First-principles data

Formula  Symmetry  System  Method  Cell volume per atom [A^3/atom]  measured
RuTiTe  F-43m  biaxially strained by +1.5% in the (111) plane  r2SCAN  19.3  -
In4SbAs2P  P-42m  biaxially strained by -2% in the (110) plane  SevenNet-0 (machine-learned potential)  29.9  -
B1 InN  -  -  GFN1-xTB (tight binding)  14.4  InN (P63mc): volume = 15.39 Å³/atom (diffraction)
Zr2Sr2OSe5  Amm2  under 4.5 GPa pressure  PBE  24.3  -